Simulation summary

compound  space group  system  method  remark  result  measured
hexagonal IrPtCu6  P-6m2  -  PET-OMat-S (machine-learned potential)  -  lowest Γ-point phonon frequency excluding acoustic modes (imaginary reported as negative) 75.95 cm^-1  -
rhombohedral Zr3VC2N2  R3m  -  PET-OMAD-S (machine-learned potential)  -  lowest Γ-point phonon frequency excluding acoustic modes (imaginary reported as negative) 124.2 cm^-1  -
In4Se3S  Pm  -  PBE+D3(BJ)  -  lowest Γ-point phonon frequency excluding acoustic modes (imaginary reported as negative) 39.75 cm^-1  -
orthorhombic InAl2N3  Immm  -  DFT-PBE  -  lowest Γ-point phonon frequency excluding acoustic modes (imaginary reported as negative) -99.92 cm^-1  -
tetragonal niobium phosphide  I41md  -3% axial strain along [110] at fixed cross-section  WC  -  lowest Γ-point phonon frequency excluding acoustic modes (imaginary reported as negative) 189.2 cm^-1  -
Pb4GeSe3Te2  Cm  -  DFT-PBE  -  lowest Γ-point phonon frequency excluding acoustic modes (imaginary reported as negative) 29.53 cm^-1  -
cubic Sr2TiSnO6  Fm-3m  -  PET-OMat-S (machine-learned potential)  -  lowest Γ-point phonon frequency excluding acoustic modes (imaginary reported as negative) -130.3 cm^-1  -
R8 Si  R-3  at 5 GPa  DFT-PBE  -  lowest Γ-point phonon frequency excluding acoustic modes (imaginary reported as negative) 116.8 cm^-1  -
monoclinic In8P3As2Sb3  Pm  -  SevenNet-0 (machine-learned potential)  -  lowest Γ-point phonon frequency excluding acoustic modes (imaginary reported as negative) 37.81 cm^-1  -
monoclinic Ta2VMoP4  Pm  -  PET-OMat-S (machine-learned potential)  -  lowest Γ-point phonon frequency excluding acoustic modes (imaginary reported as negative) 107.9 cm^-1  -
tetragonal CoAl3  P4/mmm  -1.2% uniaxial deformation along [100]  DFT-PBE  -  lowest Γ-point phonon frequency excluding acoustic modes (imaginary reported as negative) 90.09 cm^-1  -
monoclinic Sr3Pb3Nb4S16  C2/m  -  PET-OMAD-S (machine-learned potential)  -  lowest Γ-point phonon frequency excluding acoustic modes (imaginary reported as negative) -48.61 cm^-1  -
orthorhombic Sn3SSe2  Immm  -  DFT-PBEsol  -  lowest Γ-point phonon frequency excluding acoustic modes (imaginary reported as negative) 22.44 cm^-1  -
monoclinic Ga3PAs2  Cm  +2% uniaxial deformation along [010]  MACE-MPA-0 (machine-learned potential)  -  lowest Γ-point phonon frequency excluding acoustic modes (imaginary reported as negative) 67.50 cm^-1  -
wurtzite magnesium telluride  -  -4.5% biaxial strain parallel to (0001), zero out-of-plane strain  DFT-PBEsol  -  lowest Γ-point phonon frequency excluding acoustic modes (imaginary reported as negative) 20.58 cm^-1; direction-averaged optical dielectric constant 5.664; static refractive index n(0) averaged over directions 2.380; birefringence (n_e − n_o) 0.027  -
LiNbO3-type magnesium metastannate  -  -  DFT-PBEsol  -  lowest Γ-point phonon frequency excluding acoustic modes (imaginary reported as negative) 187.6 cm^-1  -
rock-salt sodium bromide  Fm-3m  (001) plane strained biaxially by +4.5%  DFT-PBEsol  -  lowest Γ-point phonon frequency excluding acoustic modes (imaginary reported as negative) 86.37 cm^-1  -
cubic perovskite KZnF3  Pm-3m  -0.8% uniaxial strain along [001]  DFT-r2SCAN  -  lowest Γ-point phonon frequency excluding acoustic modes (imaginary reported as negative) 133.2 cm^-1; direction-averaged optical dielectric constant 2.272; static refractive index n(0) averaged over directions 1.508; birefringence (n_e − n_o) -0.001  unstrained KZnF3 (Pm-3m): electronic permittivity 2.17 (single crystal, infrared reflectivity at room temperature), refractive index 1.53 (at 589 nm)
low cristobalite (silica)  -  +2% uniaxial deformation along [001]  DFT-PBEsol  doubtful  lowest Γ-point phonon frequency excluding acoustic modes (imaginary reported as negative) 14.55 cm^-1  -
TiVCN  P4/mmm  -  DFT-r2SCAN  -  lowest Γ-point phonon frequency excluding acoustic modes (imaginary reported as negative) 251.2 cm^-1  -
purple plague (AuAl2)  -  -0.75% uniaxial deformation along [001]  PET-OMat-S (machine-learned potential)  -  lowest Γ-point phonon frequency excluding acoustic modes (imaginary reported as negative) 200.6 cm^-1  -
cubic TiGeO4  F-43m  -  DFT-PBEsol  -  lowest Γ-point phonon frequency excluding acoustic modes (imaginary reported as negative) -55.86 cm^-1  -
monoclinic HfZr3O8  Cm  -  MACE-MPA-0+D3(BJ) (machine-learned potential)  -  lowest Γ-point phonon frequency excluding acoustic modes (imaginary reported as negative) 79.36 cm^-1  -
monoclinic TaNbW2C4  P2/m  -  PET-OMat-S (machine-learned potential)  -  lowest Γ-point phonon frequency excluding acoustic modes (imaginary reported as negative) -144.7 cm^-1  -
GaAlPSb  R3m  -  DFT-PBE  -  lowest Γ-point phonon frequency excluding acoustic modes (imaginary reported as negative) 70.31 cm^-1  -
rhombohedral rhodium(III) sulfide  R-3c  under 3 GPa  vdW-DF  -  lowest Γ-point phonon frequency excluding acoustic modes (imaginary reported as negative) 147.6 cm^-1  -
SnSi5  P3m1  +2.4% biaxial strain in the (0001) plane  PET-OMAD-S (machine-learned potential)  -  lowest Γ-point phonon frequency excluding acoustic modes (imaginary reported as negative) 59.43 cm^-1  -
rhombohedral Mg2PBr  R3m  -  SevenNet-0+D3(BJ) (machine-learned potential)  -  lowest Γ-point phonon frequency excluding acoustic modes (imaginary reported as negative) 42.40 cm^-1  -
MoSe2  -  sheet, on the lattice of MoS2  r2SCAN+rVV10+SOC  -  lowest Γ-point phonon frequency excluding acoustic modes (imaginary reported as negative) 172.3 cm^-1  -
AlN  F-43m  -1% biaxial strain in the (111) plane  DFT-r2SCAN  -  lowest Γ-point phonon frequency excluding acoustic modes (imaginary reported as negative) 673.3 cm^-1  -
tetragonal yttrium tantalate  P-4m2  -  DFT-r2SCAN  -  lowest Γ-point phonon frequency excluding acoustic modes (imaginary reported as negative) -180.1 cm^-1  -
hexagonal Pd6Ge2Si  P-6  -  PET-OMat-S (machine-learned potential)  -  lowest Γ-point phonon frequency excluding acoustic modes (imaginary reported as negative) 32.12 cm^-1  -